[PBE+D2] LiAsSe2 (P4/mmm): V/N = 19.4 Å³/atom; vs experiment: LiAsSe2 (Cc): volume 21.74 Å³/atom (100 K, diffraction)
[GGA-PBE] hexagonal Ba₂CuS₃ (No. 174): a = 7.253 Å, unit cell dimension c = 4.684 Å, ρ = 3.380 g/cm³, average nearest-neighbor distance ⟨dNN⟩ = 2.505 Å
[PW91] tetragonal Li₄AsH (No. 88), -1.5% uniaxial strain along [001]: calculated lowest direct bandgap = 1.456 eV
[DFT-LDA] orthorhombic HfO₂ (No. 29), -0.75% biaxial strain in the (001) plane: V/N = 10.5 Å³/atom; vs experiment: unstrained HfO2 (P21/c): volume 11.53 Å³/atom (diffraction)